At the r2SCAN + SOC level, AgS2Sc [P-3m1] (remark: The undoped crystal's own electrons and holes change the coefficient by 10 μV/K or more up to 10¹⁸ per cm³ at 900 K, and the second set's often at heavier doping and lower temperature too. Those values hang on the gap, and on giving electrons and holes the same relaxation time. r2SCAN usually makes a gap too narrow. HSE06 gives these bands a gap of 1.91 eV) shows a σ/τ at zero doping and T = 600 K of 5e-05 ×10¹⁸ per Ω m s and a σ/τ at zero doping and T = 900 K of 0.0070 ×10¹⁸ per Ω m s.
According to hybrid DFT (HSE06), Al2EuSe4 [Cccm] has a high-frequency relative permittivity of 5.34, a refractive index (RI) of 2.31, a birefringence Δn of 0.127, a below-gap reflectance of 0.157 and an electronic part of the polarisability (αel) of 25.6 Å³ per formula unit.
According to r2SCAN+U, NiO8P2Sn [P2_1/m] has a closest P–O contact distance of 1.49 Å, a closest Ni–O contact distance of 1.97 Å and a closest Sn–O contact distance of 1.99 Å.
According to DFT (r2SCAN), B2F2O3Pb [P31m] (at 600 K) has a lattice component of thermal conductivity (κl) of 4.5 W/m-K, a lattice thermal conductivity without isotope scattering of 4.6 W/m-K, a lattice thermal conductivity at a crystallite size of 100 nm of 3.5 W/m-K, a lattice thermal diffusivity of 1.3 mm²/s, an isochoric volumetric heat capacity of 3.35 MJ/(m³ K) and a heat-capacity-weighted phonon–phonon linewidth in per cent of frequency of 2.6.
According to r2SCAN+rVV10, palladium(II) selenite (PdSeO3) [P2_1/m] (at 300 K) has a median mean free path of heat carriers of 39 nm, a κ-weighted median phonon speed of 2.1 km s⁻¹ and a median τph (heat carriers) of 16 ps.
At the r2SCAN+rVV10 and r2SCAN level, CuInSe4Si [I-4] (remark: signs depend on the cell's orientation) shows a piezoelectric coefficient e14 of 0.12 C m⁻², a piezoelectric coefficient e15 of 0.07 C m⁻², a piezoelectric coefficient e31 of 0.13 C m⁻² and a piezoelectric coefficient e36 of 0.27 C m⁻².
According to HSE06 + SOC, AgInSSe [I2_12_12_1] has a Seebeck coefficient along a at zero doping and T = 900 K of -524 uV/K, an intrinsic Sbb(900 K) of -510 uV/K and a c-axis Seebeck coefficient αc (undoped, T = 900 K) of -523 uV/K.
According to r2SCAN+U, ferrous dititanate (FeTi2O5) [C2/c] (at 300 K) has a lattice component of thermal conductivity (κl) of 6.0 W/m-K, a lattice thermal conductivity without isotope scattering of 6.1 W/m-K, a lattice thermal conductivity at a crystallite size of 100 nm of 4.5 W/m-K, a lattice thermal diffusivity of 2.1 mm²/s, an isochoric volumetric heat capacity of 2.92 MJ/(m³ K) and a heat-capacity-weighted phonon–phonon linewidth in per cent of frequency of 3.0.
At the HSE06 + SOC level, hole transport in As3Ga4N [P-43m] shows a peak thermoelectric power factor per relaxation time at 300 K of 15 ×10¹⁰ W/(m K² s), a peak thermoelectric power factor per relaxation time at 600 K of 57 ×10¹⁰ W/(m K² s) and a peak thermoelectric power factor per relaxation time at 900 K of 100 ×10¹⁰ W/(m K² s).
According to DFT (r2SCAN), NbO2F [Ima2] has a static relative permittivity of 48.9. Experiment gives NbO2F (alloy, Pm-3m) a static permittivity of 80 (film, impedance analyser).
According to PBEsol + SOC, Ca2Pt3Zn [R-3m] has a plasma energy ħω_p of 3.5 eV, a root-mean-square Fermi velocity of 0.52 ×10⁶ m/s, a ħω_ln of 13 meV, an Allen–Dynes root-mean-square phonon frequency ω2 of 15 meV, a product λ⟨ω²⟩ of electron-phonon coupling strength and mean-square phonon energy of 42 meV² and a phonon energy at 50% of the integrated e-ph coupling strength λ of 12 meV.
According to r2SCAN+rVV10, CoS [C2/m] (at 300 K) has a lattice component of thermal conductivity (κl) of 7.7 W/m-K, a lattice thermal conductivity without isotope scattering of 7.7 W/m-K, a lattice thermal conductivity at a crystallite size of 100 nm of 5.4 W/m-K, a lattice thermal diffusivity of 3.5 mm²/s, an isochoric volumetric heat capacity of 2.22 MJ/(m³ K) and a heat-capacity-weighted phonon–phonon linewidth in per cent of frequency of 1.8.
According to DFT (r2SCAN), ordered BaHf0.5Zr0.5N2 [P4mm] has a 11 component of the elastic stiffness tensor in Voigt notation of 168 GPa, a 12 component of the elastic stiffness tensor in Voigt notation of 121 GPa, a 13 component of the elastic stiffness tensor in Voigt notation of 73.6 GPa, a 33 component of the elastic stiffness tensor in Voigt notation of 138 GPa, a 44 component of the elastic stiffness tensor in Voigt notation of 36.1 GPa and a 66 component of the elastic stiffness tensor in Voigt notation of 106 GPa.
At the r2SCAN+rVV10 level, IrSbSe4 [C2/m] shows a u_rms(Se) along a at 298 K of 0.095 Å, a Se rms displacement from equilibrium along b, ⟨u_b²⟩^(1/2), at 298 K of 0.080 Å and an rms displacement of Se along c at 298 K of 0.083 Å.
According to r2SCAN+U, chromous oxide (CrO) [Cccm] (at 300 K) has a third- to second-order force ratio F3/F2 in percent at classical thermal displacements of 17, a percentage contribution of four-phonon processes to the scattering of heat-carrying phonons of 15 and a percentage contribution of tunneling to thermal conductivity of 0.00.
According to r2SCAN + SOC, AgBaSe3Y [Cmcm] has a Seebeck coefficient along a at zero doping and T = 900 K of -294 uV/K, an intrinsic Sbb(900 K) of -146 uV/K and a c-axis Seebeck coefficient αc (undoped, T = 900 K) of 219 uV/K.
At the DFT (r2SCAN) level, Sc2CrTeO8 [Cmmm] shows a vibrational free energy at 50 K of 73 meV atom⁻¹, a vibrational free energy at 100 K of 72 meV atom⁻¹, a vibrational free energy at 200 K of 66 meV atom⁻¹, a vibrational free energy at 298 K of 53 meV atom⁻¹, a vibrational free energy at 600 K of -22 meV atom⁻¹ and a vibrational free energy at 1000 K of -176 meV atom⁻¹.
According to r2SCAN+rVV10, Na2HfCl6 [R-3] (at 300 K) has a median velocity of phonons carrying heat along the best-conducting direction of 1.2 km s⁻¹ and a median lifetime of phonons carrying heat along the best-conducting direction of 4.8 ps.
At the HSE06 + SOC level, CB electrons in sibirskite (BCaHO3) shows a Seebeck coefficient S at T = 600 K and doping concentration 1e+18 cm⁻³ of -499 uV/K, a Seebeck coefficient S at T = 600 K and doping concentration 1e+19 cm⁻³ of -303 uV/K and a Seebeck coefficient S at T = 600 K and doping concentration 1e+20 cm⁻³ of -128 uV/K.
At the r2SCAN+U+rVV10 level, Ni2O7Se2 [Cm] shows an upper limit of the energy barrier to polarisation reversal of 113 meV atom⁻¹, a polar double-well depth (upper bound) of 113 meV atom⁻¹ and an energy difference ΔE (non-polar reference minus polar structure) of 113 meV atom⁻¹.
At the HSE06 + SOC level, CB electrons in KLiO [Cmce] shows a peak thermoelectric power factor per relaxation time at 300 K of 2.9 ×10¹⁰ W/(m K² s), a peak thermoelectric power factor per relaxation time at 600 K of 8.0 ×10¹⁰ W/(m K² s) and a peak thermoelectric power factor per relaxation time at 900 K of 14 ×10¹⁰ W/(m K² s).
At the HSE06 + SOC level, hole transport in zinc pyrosulfate (ZnS2O7) [P-1] (remark: The holes are so heavy that they may hop rather than move in bands, which the calculation assumes) shows a Seebeck coefficient S at T = 300 K and doping concentration 1e+18 cm⁻³ of 723 uV/K, a Seebeck coefficient S at T = 300 K and doping concentration 1e+19 cm⁻³ of 525 uV/K, a Seebeck coefficient S at T = 300 K and doping concentration 1e+20 cm⁻³ of 328 uV/K and a Seebeck coefficient S at T = 300 K and doping concentration 1e+21 cm⁻³ of 141 uV/K.
According to DFT (r2SCAN), La3CoGaS7 [P63] has a frequency of the highest phonon mode of 388 cm⁻¹, a highest longitudinal-optic mode frequency at the Brillouin zone centre of 388 cm⁻¹, a ⟨ωph⟩ of 185 cm⁻¹, a TD derived from the average phonon frequency of 355 K, a maximum phonon gap width Δω_max of 34 cm⁻¹ and a zero-point vibrational energy of 34.4 meV atom⁻¹.
At the PBEsol + SOC level, Y2Au [Pnma] shows a Tc assuming an effective Coulomb repulsion μ* of 0.10 of 0.84 K and a Tc assuming an effective Coulomb repulsion μ* of 0.16 of 0.19 K.